First-principles data

ErPO4 (I41/amd) | hybrid DFT (HSE06) (remark: 4f levels left out) | calculated least direct gap 8.34 eV
orthorhombic YRuH₃ (Cmcm) | DFT (PBEsol) | density 6.58 g/cm³ | states at Fermi level 0.29 per eV per atom
trigonal Sn₂Sb₂Te₅ (P3̄m1) | r²SCAN+rVV10 | volume 32.3 Å³/atom
tetragonal BaPd₂Cd₂ (P4/nmm) | DFT (r2SCAN) | volume 24.4 Å³/atom
monoclinic K₂WO₄ (C2/m) | r²SCAN+rVV10 | volume 17.8 Å³/atom [expt.: volume 18.36 Å³/atom (diffraction)]
Zn2(NH2)F3 (Cm) | DFT (PBEsol) | density 3.54 g/cm³
LiGeTaO5 (Cc) | DFT (r2SCAN) | formation energy -2.52 eV/atom
monoclinic Li₂Tl₂SiO₄ (P2₁) | DFT (r2SCAN) | formation energy -2.01 eV/atom
monoclinic Ag₃SBr₄Cl (Cm), treated as non-magnetic | r²SCAN+rVV10 | density 5.03 g/cm³ | cohesive energy 2.49 eV/atom
tetragonal Zr₂P₃S (P4mm) | DFT (r2SCAN) | formation energy -1.24 eV/atom
tetragonal Pd₂CuIn (I4/mmm) | DFT (r2SCAN) | resistivity at 300 K of a square wire 8 nm wide in r2SCAN 12.8 μΩ cm
Ti3Ru2Ir (P-3m1) | DFT (r2SCAN) | volume 14.5 Å³/atom
monoclinic Bi₂AuGeSe₅ (P2/m) | r²SCAN+rVV10 (remark: without LO-TO splitting) | highest zone-center phonon 239 cm-1
TlF (P4/nmm) | the Bethe-Salpeter equation (on r²SCAN's bands) | binding energy of the lowest singlet exciton by the Bethe-Salpeter equation 0.273 eV | height of the first bright exciton above the lowest singlet 0.000 meV | total oscillator strength of the first bright exciton 6.07 per nm³
orthorhombic Na₂Sn₂O₃ (Pmn2₁) | DFT (r2SCAN) | volume 17.6 Å³/atom
rhombohedral Cs₄ZnP₂ (R3̄m) | hybrid DFT (HSE06) | calculated least direct gap 1.95 eV
TiNF (Pmmn) | r²SCAN+rVV10 | lowest optical vibration at Γ 116 cm⁻¹ | highest vibration at Γ, with the longitudinal shift 789 cm⁻¹ | mean frequency of the polar vibrations 124 cm⁻¹
trigonal BiAl₂Te₂ (P3̄m1) | r²SCAN+D4 | energy above competing phases 28 meV/atom
tetragonal YFeC (P4₂/mmc) | DFT (r2SCAN) | largest atomic moment 2.14 μB | magnetisation 0.00 T | size of the spin polarisation at Fermi level 0.0 % | lead of parallel spins over the best other order -209 meV per magnetic atom
cubic ordered Sr₀.₅Ca₀.₅Au (Fm3̄m) | DFT (r2SCAN) | volume 25.6 Å³/atom
tetragonal Cs₃CdIn₈ (I4̄m2) | r²SCAN+rVV10 | magnetic moment 0.00 μB/atom
tetragonal SmMnSbO (P4/nmm) | DFT (r2SCAN) | hole mass in the heaviest direction 14.5 mₑ | holes' distance to the next band at their edge 0.00 eV | electrons' least distance to the next band, among the states near their edge 0.00 eV | holes' least distance to the next band, among the states near their edge 0.00 eV | distance from the electrons' edge to the other spin's 0.00 eV | distance from the holes' edge to the other spin's 0.00 eV
rhombohedral AgAsSe₂ (R3̄m) | DFT (PBE) | formation energy -0.07 eV/atom [expt.: AgAsSe2 (phase not stated): formation enthalpy -54.4 kJ/mol, or -0.141 eV/atom (298 K, EMF)]
AlSiS3 (P-31m) | r²SCAN+rVV10 | density 2.56 g/cm³ | energy above competing phases 47 meV/atom | cohesive energy 4.48 eV/atom
NaInGeTe4 (I-4) | r²SCAN+rVV10 with independent particles and HSE06's gap | electronic permittivity by independent particles 7.76 | spread of the onset of absorption between polarisations 0.09 eV | limiting solar efficiency of a film 500 nm thick 13.5 % | absorption coefficient at 589 nm 0.49 per μm
rhombohedral Rb₂NaTlCl₄ (R3̄m) | r²SCAN+rVV10 | density 4.15 g/cm³ | cohesive energy 3.20 eV/atom
ReO3 (Cmcm) | DFT (r2SCAN) | volume 12.6 Å³/atom [expt.: ReO3 (Pm-3m): volume 13.02 Å³/atom (diffraction)]
tetragonal ordered Sr₀.₅Ca₀.₅Hg (P4/mmm), treated as non-magnetic | DFT (r2SCAN) | calculated band gap 0.00 eV
tetragonal MgPd₂Sn₂ (P4̄m2) | DFT (r2SCAN) | density 6.70 g/cm³ | energy above competing phases 290 meV/atom | cohesive energy 3.55 eV/atom | states at Fermi level 0.48 per eV per atom
Zr3In (Pm-3m) | isotropic Eliashberg theory in PBEsol | superconducting temperature by isotropic Eliashberg theory 0.2 K
β-SnSe | hybrid DFT (HSE06) | calculated least direct gap 0.68 eV [expt.: SnSe (orthorhombic (GeS-type, Pnma)): smallest direct gap 1.07 eV (single crystal, 20 K, photoreflectance)]
tetragonal BaBi₂Sb (P4/mmm), wavelength: 532, thickness: 10 | DFT (PBEsol) | chroma C* 6 | share of sunlight that a flat surface absorbs 25 % | transmittance of daylight through a film 10 nm thick 29 % | width of the hyperbolic range of photon energy 0.00 eV | contrast of the reflectance between polarisations at 532 nm 2 points